Calculated properties

| Crystal | Space group | System | Method | Volume [Å³/atom] | experiment |
|---|---|---|---|---|---|
| ZrNbCSi | R3m | - | PBE | 15 | - |
| tetragonal Ba2ZrTiO6 | P4/mmm, tetragonal | P = 4 GPa | PET-OMAD-S (machine-learned potential) | 13 | - |
| monoclinic RuPtGeSi | P21, monoclinic | - | PET-OMat-S (machine-learned potential) | 14 | - |
| orthorhombic Cu2MnSn | Cmcm, orthorhombic | - | r2SCAN | 15 | Cu2MnSn (Fm-3m): volume = 14.72 Å³/atom (diffraction) |